According to PBEsol+DMFT, SnCr2Te4 (I41/amd) has a largest lasting moment of a d shell in the paramagnet of 3.720 μB and a largest instantaneous moment of a d shell of 3.887 μB.
At the DFT (PBEsol) level, the N_O defect (site 3 of 3) in KBa3Nb4O12 (P4/mmm) (substitution level 1/24) (remark: doubtful) shows a substitution energy of 2.94 eV.
At the SCAN level, cubic perovskite BaSnO3 shows a theoretical widest gap near the Fermi level of 1.500 eV and a theoretical gap between filled and empty levels of 1.500 eV. As measured, BaSnO3 (Pm-3m) has a band gap of 3.17 eV (cubic perovskite, single crystal, 5 K, optical absorption).
At the r2SCAN meta-GGA level, the neutral H_i defect in HfNi6Si4 (P-6m2) (33-atom supercell) shows a density of states within about 0.4 eV of the Fermi level of 0.430 states/eV per atom.
According to r2SCAN meta-GGA, GdNi4As2 (P42/mnm) has a volume of 14.0 Å³/atom.
At the r2SCAN meta-GGA level, the Ni_Ga defect in wurtzite GaAs (P63mc) (substitution level 1/18) shows a lattice constant a of 3.981 Å, a lattice constant c of 6.560 Å, a mean distance from the doped site to its 4 nearest neighbours of 2.333 Å and a change in volume per atom of -0.988 %.
According to DFT (PBEsol), the (001) surface of UCrO4 (P21/c) (5.3 Å film) has a largest spin moment on one atom of 2.280 μB.
At the DFT (PBEsol) level, the F_O defect (next to 2 Cr, 1 Sc and 1 Zn) in ScZnCrO4 (Imma) (substitution level 1/16) shows a lattice constant a of 5.887 Å, a lattice constant b of 6.177 Å, a lattice constant c of 8.486 Å, a mean distance from the doped site to its 4 nearest neighbours of 2.237 Å and a change in volume per atom of 1.595 %.
At the r2SCAN+D3(BJ) level, SnPtS2Te2 (Pm) shows a theoretical gap between filled and empty levels of 0.168 eV.
At the r2SCAN meta-GGA level, the neutral Va_Mn defect in AgMnSnSe4 (Imma) (28-atom simulation cell, with respect to the elemental phases) (remark: doubtful: it includes the strain energy of another functional's geometry) shows a defect formation energy of 2.98 eV.
At the N12-SX level, the (100) surface of CsAlH2 (Cmcm) (11.9 Å film) shows an ionization energy of 2.27 eV.
At the r2SCAN+rVV10 level, the (010) facet of double perovskite Ca2CoTeO6 (11.2-Å-thick slab) shows a surface energy of 1.40 J/m2.
According to HSE06 hybrid DFT, the Si_As defect in InGa3P3As (R3m) (substitution level 1/4) has a theoretical gap between filled and empty levels of 0.000 eV.
At the PET-OMat-S (machine-learned potential) level, BaMg2AuZn (I4mm) (remark: without LO-TO splitting) shows a top optical phonon of 215 cm-1.
According to HSE06 hybrid DFT, the (10-11) facet of RhPd4 (R-3m) (9.4-Å-thick slab) has a work function of 4.98 eV.
According to HSE06 hybrid DFT, the (11-20) facet of Y4PtZn2Al (R-3m) (9.9-Å-thick slab) (remark: doubtful: it includes the strain energy of another functional's geometry) has a surface energy of 1.11 J/m2.